{"compound": "GaAl5Sb6", "space_group": "P3m1", "method": "DFT (PBE)", "remark": "doubtful", "static k value": 15.6}
{"compound": "Zn₂SiGeSb₄", "space_group": "Pc, #7", "method": "MACE-MPA-0 (machine-learned potential)", "K0 [GPa]": 49}
{"compound": "MgZnBiI", "space_group": "P3m1, #156", "method": "DFT (PBEsol)", "enthalpy of formation [eV atom⁻¹]": -0.16}
{"compound": "lanthanum yttrium oxide (LaYO₃)", "space_group": "P3m1, #156", "method": "optB88-vdW", "volume per atom [Å³/atom]": 15.2}
{"compound": "YCuCoP₂", "space_group": "I-4m2, #119", "system": "[001] axis strained uniaxially by -4.5%", "method": "DFT (PBE)", "DOS near EF (about ±0.2 eV) [states/eV per atom]": 0.361, "energy relative to the unstrained structure [meV/atom]": 15.11, "tension-positive uniaxial stress [GPa]": -7.447}
{"compound": "cubic perovskite LaScO3", "space_group": "Pm-3m", "method": "r2SCAN+rVV10", "remark": "doubtful: it includes the strain energy of another functional's geometry", "energy per atom referenced to the I4/mcm structure [meV/atom]": 144.3}
{"compound": "Zr₂S₃Te", "space_group": "Pmn2₁, #31", "system": "(010) in-plane biaxial strain of -1%", "method": "DFT-LDA", "energy relative to the unstrained structure [meV/atom]": 2.394, "average in-plane stress (σxx + σyy)/2 (tensile > 0) [GPa]": -1.598}
{"compound": "LaLuAl₂O₆", "space_group": "R3, #146", "system": "(0001) in-plane biaxial strain of +1%", "method": "DFT (PBE)", "theoretical Eg^dir [eV]": 5.030}
{"compound": "Cd₃SeTe₂", "space_group": "Imm2, #44", "system": "(010) in-plane biaxial strain of +1.5%", "method": "WC", "hole effective mass (harmonic mean over directions) [m₀]": 0.141, "energy relative to the unstrained structure [meV/atom]": 3.093, "average in-plane stress (σxx + σyy)/2 (tensile > 0) [GPa]": 1.022}
{"compound": "W₂MoReS₈", "space_group": "Pmm2, #25", "method": "DFT-LDA", "DOS near EF (about ±0.4 eV) [states/eV per atom]": 0.232}
{"compound": "Mg₂HfGeO₆", "space_group": "R3, #146", "method": "MACE-MPA-0 (machine-learned potential)", "Hill-averaged shear modulus GH [GPa]": 82.88, "Hill-averaged Young's modulus [GPa]": 210.0, "stiffness matrix element C11 [GPa]": 276.0, "stiffness matrix element C12 [GPa]": 111.9, "stiffness matrix element C13 [GPa]": 81.21, "stiffness matrix element C33 [GPa]": 255.1}
{"compound": "wurtzite AlAs", "space_group": "P63mc", "system": "-1% biaxial strain in the (10-10) plane", "method": "GFN1-xTB (tight binding)", "volume per atom [Å³/atom]": 21.4, "measured": "unstrained AlAs (F-43m): volume 22.67 Å³/atom (diffraction)"}
{"compound": "PtPd₃SiGe₃", "space_group": "Pm, #6", "system": "+2% equibiaxial strain in (001), other strain components zero", "method": "DFT (PBE)", "theoretical energy gap [eV]": 0.00}
{"compound": "InGa₄As₅", "space_group": "I-4, #82", "method": "r2SCAN meta-GGA", "theoretical Eg^dir [eV]": 0.744, "measured": "Ga0.8In0.2As (alloy, F-43m): band gap 1.13 eV (film, 300 K, direct; epitaxial single crystal on (100) GaAs, n = 1e17-1e18 cm-3, electroreflectance)"}
{"compound": "aluminum niobate (AlNbO₄)", "space_group": "P-4m2, #115", "system": "8 GPa", "method": "mBJ", "remark": "doubtful", "CBM effective mass [m₀]": 0.94}
{"compound": "Ga₆TeSe₃S₂", "system": "nanosheet", "method": "r2SCAN meta-GGA", "mean 2D Young's modulus [N/m]": 77.36}